Computed values

Within r²SCAN+rVV10, MgSO3·5H2O (P1) is found to have an E_f of -1.32 eV per atom.
Within DFT-r2SCAN, Cr6C (Pmmm) is found to have an E_f of 0.23 eV per atom.
The (116) surface of chalcopyrite CdGeAs2 (I-42d) was studied in r²SCAN+rVV10, where its surface energy per unit area equals 0.75 J/m2.
Within r²SCAN+U, the yttrium copper oxide Y2Cu2O5 (Pna2_1) is found to have a cell volume per atom of 13.1 Å³ per atom. In experiments on it, the volume is 13.07 Å³/atom (diffraction).
the indium tungsten oxide In4WO5 (P-3m1) was studied in DFT-r2SCAN, where its E_f equals -1.28 eV per atom.
Within DFT-HSE06, NaSrOsSiO6 (F-43m) is found to have a cell volume per atom of 10.4 Å³ per atom.
Within DFT-r2SCAN, the Hf-V-Au compound Hf2VAu (R-3m) is found to have a crystallographic density D_x of 13.24 g/cc, a ΔE vs. competing phases of 80 meV per atom, an atomisation energy per atom of 5.47 eV per atom and an electronic density of states at the Fermi level N(E_F) of 0.66 per eV per atom.
the lanthanum hafnium arsenide LaHf3As4 (Fmmm) was studied in the learned potential PET-MAD, at its own relaxed structure and not DFT's, where its equilibrium volume predicted by a machine-learned interatomic potential equals 22.29 Å³ per atom, its ML-potential energy of formation for structures optimised with the same potential equals -0.975 eV per atom and its machine-learned force field energy above the hull of competing phases at MLFF-optimised geometries equals 339 meV per atom.
Within DFT-r2SCAN, SrCa2H6 (Pnma) is found to have a cell volume per atom of 12.8 Å³ per atom.
Within r²SCAN+U, the calcium nickel oxide CaNiO2 (Pmmn) is found to have an incompressibility of 134 GPa.
Ba4Mo2ReO12 (R-3m) was studied in r²SCAN+U, where its highest magnetic moment on any atom equals 1.14 μB, its μ_0M_s equals 0.00 T and its magnetic energy difference ΔE = E_other − E_FM (lowest-energy other order) equals -124.5 meV per magnetic atom.
Within r²SCAN+U, 6H-cesium manganese fluoride is found to have a magnetization M of 0.00 Bohr magnetons per atom.